Simulation summary

Q: What does vdW-DF2 give for karrooite (MgO5Ti2) (+0.5% biaxial strain in the (001) plane)?
A: The calculated bandgap is 2.74 eV.
Measurements on unstrained MgO5Ti2 (Cmcm) find a band gap of 3.6 eV (298 K).

Task: estimate the DFT-PBE result for trigonal Fe8Mo3Ti (P3m1, no. 156).
Answer: electronic DOS in a window of about ±0.4 eV centered on the Fermi energy 1.391 states/eV per atom

Task: estimate the DFT-PBE result for tetragonal Ge2SiSn (P-4m2, no. 115) (-2% uniaxial strain along [100]).
Answer: lowest optical-branch frequency at the BZ center (negative for an imaginary mode) 68.10 cm^-1

Task: estimate the SevenNet-l3i5 (machine-learned potential) result for ScLaO3 (R32).
Answer: elastic stiffness c44 46.69 GPa, VRH Poisson's ratio 0.329, speed of sound (longitudinal, polycrystalline) 6.094 km/s, shear sound speed (polycrystalline) 3.078 km/s and Debye temperature (elastic) 419.9 K

Task: estimate the DFT (LDA) result for NiCo2S4 (Fd-3m).
Answer: formation enthalpy -0.74 eV atom⁻¹

Q: What does DFT-HSE06 give for α-BiFeO3 (at 3 GPa)?
A: The calculated minimum vertical band gap is 3.286 eV and the largest single-site spin moment (m_max) is 4.123 μ_B.
In the lab, BiFeO3 (R3c) shows an ordered moment of 3.9 μB (for Fe, give or take 0.2, including the spin that spreads onto neighbouring oxygen, at 5 K, by inelastic neutron scattering, on a single crystal).

Q: What does r2SCAN+rVV10 give for tetragonal MgO2Sn (P4mm, no. 99)?
A: The reciprocal of the direction-averaged inverse hole effective mass is 1.598 m0.

Q: What does DFT (LDA) give for GeSc2Te4 (I-4m2) (remark: doubtful: it includes the strain energy of another functional's geometry)?
A: The formation enthalpy is -0.85 eV atom⁻¹.